Simulation summary

* t-Se: PBE+D3(BJ) average volume per atom 24.4 Å³ per atom; vs measured: volume = 26.10 Å³/atom (diffraction)
* AlBiLa2O6 [P4/mmm]: LDA (remark: doubtful) density of states at the Fermi level 0.357 states/eV per atom
* Mn2LaSi2 [I4/mmm]: MS2 calculated energy band gap 0.00 eV
* LuCaNH2 [P-6m2]: PBE+D3(BJ) (remark: doubtful) formation energy -0.42 eV atom⁻¹